Simulation summary

[DFT (PBE)] tetragonal Zn4GeSi3As8 in P-4, no. 81: formation energy = -0.2 eV/atom
[DFT (PBEsol)] columbite TiO2: lattice constant a = 4.541 Å, lattice constant b = 5.498 Å, lattice constant c = 4.886 Å, density = 4.349 g/cm³, mean distance to the nearest neighbour = 1.871 Å, shortest distance from O to its first shell of neighbours = 1.871 Å; vs measured: a = 4.531, b = 5.501, c = 4.906 Å (powder, on the paper's own axes), density 4.33 g/cm³ (columbite TiO2-II)